Ba3Tm2S6 (space group I4/mmm) | DFT-HSE06 (remark: 4f moments left out) | total magnetic moment per atom 0.00 μB per atom
PbLuCuSe3 (space group Cmcm) | DFT-HSE06 | total magnetic moment per atom 0.00 μB per atom
CuFe2Sn2O10H4 (space group P2_1/c) | PBE0 | calculated smallest direct band-gap energy E_g,dir 4.33 eV | theoretical density 5.47 g/cm³
cobalt metagermanate (space group R3c) | r²SCAN+U | total magnetic moment per atom 0.00 μB per atom
CoAs2O6 (space group P-31m), double counting: following, kelvin: 600 | PBEsol+DMFT at 600 K | magnetic-ion contribution to the states at the poorer edge of that gap 19 %
rubidium tetrachloroferrate(III) (space group R3) | r²SCAN+U+rVV10 | theoretical density 3.04 g/cm³ | E_hull (compound itself excluded from the hull) 52 meV/atom
tantalum monocarbide (space group P6_3/mmc) | r²SCAN+rVV10 | theoretical density 13.76 g/cm³ | cohesive energy per atom 8.39 eV per atom | DOS at the Fermi level 0.34 per eV per atom [measured: TaC (Fm-3m): density 14.4 g/cm³ (X-ray); TaC (NaCl type, Fm-3m): cohesive energy 8.46 eV per atom]
NiMn2P6 (space group Pnnm) | DFT-PBE | formation energy from the elements -0.45 eV per atom
CsLuHfO4 (space group P2/c) | DFT-HSE06 | calculated smallest direct band-gap energy E_g,dir 5.20 eV
NbGaBa2O6 (space group Fm-3m) | r²SCANh | calculated smallest direct band-gap energy E_g,dir 4.67 eV | theoretical density 6.81 g/cm³ | E_hull (compound itself excluded from the hull) -5 meV/atom
CoRb2Cl6 (space group Fm-3m) | r²SCAN+U (remark: the magnetic order is undecided) | total magnetic moment per atom 0.11 μB per atom
Tl3KF6 (space group R3) | DFT-HSE06 | mean atomic volume 20.9 Å³ per atom
Nb7Si2O11 (space group P-3m1) | DFT-r2SCAN | theoretical density 6.51 g/cm³ | cohesive energy per atom 6.65 eV per atom | DOS at the Fermi level 0.17 per eV per atom
NbNi2Ba3O9 (space group Cm) | r²SCAN+U (remark: the magnetic order is undecided) | total magnetic moment per atom 0.07 μB per atom
Cu2BaH (space group P3m1) | DFT-r2SCAN | theoretical density 5.65 g/cm³ | cohesive energy per atom 3.09 eV per atom | DOS at the Fermi level 0.225 per eV per atom
ScReC2 (space group R3m) | DFT-r2SCAN | formation energy from the elements -0.39 eV per atom
MnTc2Ti (space group Fm-3m) | DFT-r2SCAN | theoretical density 8.81 g/cm³ | E_hull (compound itself excluded from the hull) 104 meV/atom | cohesive energy per atom 5.33 eV per atom | DOS at the Fermi level 0.81 per eV per atom
Cu2EuSi2 (space group I4/mmm) | DFT-r2SCAN | mean atomic volume 16.4 Å³ per atom
K2SrO4 (space group I-42d) | DFT-r2SCAN | formation energy from the elements -1.51 eV per atom
Mn2O5S (space group I4_1/amd) | r²SCAN+U | theoretical density 3.73 g/cm³
Ba(OH)2·H2O (space group Pmn2_1) | r²SCAN+rVV10 | mean atomic volume 9.9 Å³ per atom
SnAgGd (space group P6_3mc) | DFT-r2SCAN | largest atom-resolved magnetic moment 7.15 μ_B | μ_0M 0.00 T | spin polarization ratio at the Fermi energy (absolute value) 0.0 % | energetic preference for ferromagnetism over the lowest-lying alternative ordering -15 meV per magnetic atom [measured: ordered moment 7.2 μB (polycrystal, for Gd, 4 K, neutron powder diffraction)]
Pd5Pt2Pb (space group P4/mmm) | DFT-PBE | mean atomic volume 16.3 Å³ per atom
beryllium arsenide (space group I-42d) | r²SCAN+rVV10 | calculated band gap 0.90 eV
ThC8 (space group Pmmm) | r²SCAN+rVV10 | formation energy from the elements 0.03 eV per atom
Mn2CuNaF8 (space group P-1) | r²SCAN+U | largest atom-resolved magnetic moment 4.16 μ_B | μ_0M 0.62 T | energetic preference for ferromagnetism over the lowest-lying alternative ordering -29 meV per magnetic atom
HfBa2GeO6 (space group Fm-3m) | DFT-r2SCAN | theoretical density 7.88 g/cm³ | E_hull (compound itself excluded from the hull) 44 meV/atom | cohesive energy per atom 6.17 eV per atom
Ta4B2O13 (space group P-1) | DFT-PBE | theoretical density 5.66 g/cm³ | E_hull (compound itself excluded from the hull) 44 meV/atom | cohesive energy per atom 7.20 eV per atom
PdPb2Br6 (space group P2_1/c) | r²SCAN+rVV10 | formation energy from the elements -0.84 eV per atom
WFeB (space group Pnma) | DFT-PBE | rigidity modulus 165.7 GPa | E-modulus 422 GPa
TlCu2Se2 (space group I4/mmm) | HSEsol | mean atomic volume 20.2 Å³ per atom
delafossite copper(I) gallium oxide | DFT-HSE06 | calculated band gap 2.50 eV [measured: band gap 2.55 eV (powder, optical absorption)]